Simulation summary

Nb<sub>3</sub>CrAl<sub>2</sub>C<sub>2</sub> (space group P3m1, #156) by SevenNet-0 (machine-learned potential) → average volume per atom 14 Å^3/atom
CdHg3Mg4S2Se6 (space group Cm) by PBEsol+D3(BJ) → directional harmonic mean hole mass ⟨1/m<sub>h</sub>*⟩⁻¹ 0.230 m_e
BeZrIrAl (space group F-43m) by HSEsol → average volume per atom 15 Å^3/atom
n-decane (C<sub>10</sub>H<sub>22</sub>) by r2SCAN+D3(BJ) → average volume per atom 7 Å^3/atom; vs lab value: volume = 7.93 Å³/atom (150 K, diffraction)
Ba<sub>2</sub>HfO<sub>4</sub> (space group I4/mmm, #139), 15 GPa by mTASK → calculated band gap E<sub>g</sub> 5.0 eV
CuMo<sub>7</sub> (space group P4/mmm, #123) by LDA → density of states N(E) averaged over approximately E<sub>F</sub> ± 0.2 eV 0.883 states/eV per atom
MgCdCo<sub>2</sub>Ni<sub>2</sub>In<sub>2</sub> (space group P-4m2, #115), 4 GPa by LDA → calculated band gap E<sub>g</sub> 0.0 eV
CdSc<sub>2</sub>SnO<sub>6</sub> (space group R3, #146), [0001] axis strained uniaxially by -0.5% by r2SCAN → optical transition energy (median) 8.319 eV, strain energy 0.218 meV/atom, uniaxial stress σ (positive in tension) -0.869 GPa
Pd4Ag (space group R-3m), +2% uniaxial strain along [11-20] by r2SCAN → c-axis length 34.27 Å, mass density 11.47 g/cm3, ⟨d<sub>NN</sub>⟩ 2.766 Å, shortest Pd nearest-neighbour distance 2.762 Å, maximum distance from Pd to its first-shell neighbors 2.842 Å, average transverse strain -0.744 %
Pb<sub>2</sub>Cd<sub>3</sub>SeTe<sub>4</sub> (space group I4mm, #107), 6 GPa by r2SCAN → density of states N(E) averaged over approximately E<sub>F</sub> ± 0.2 eV 0.157 states/eV per atom
Ge3O4 (space group Pbam), +2.25% shear strain between [100] and [010] by HSE06 → calculated direct band gap 2.320 eV
C6H4N2Se (space group P21/c), at 1.5 GPa by r2SCAN+D3(BJ) → average volume per atom 11 Å^3/atom; vs lab value: C6H4N2Se (P21/c) at ambient pressure: volume = 12.63 Å³/atom (291 K, diffraction)
Ca<sub>3</sub>GeSe<sub>4</sub> (space group P4/mmm, #123) by PBEsol → average volume per atom 25 Å^3/atom
CoNi<sub>2</sub>AuIn<sub>2</sub> (space group P-4m2, #115) by PBEsol (remark: not the ground state) → average volume per atom 15 Å^3/atom
AcCd<sub>2</sub>BiO<sub>6</sub> (space group R3, #146), R3 atomic arrangement with 50% mixed pairs by MACE-MPA-0 (machine-learned potential) → ΔH<sub>f</sub> -1.7 eV atom⁻¹
Ti<sub>5</sub>Ir<sub>6</sub>Cu (space group Immm, #71), in the Ti<sub>5</sub>Co<sub>6</sub>Cu lattice by HSE06 → calculated band gap E<sub>g</sub> 0.0 eV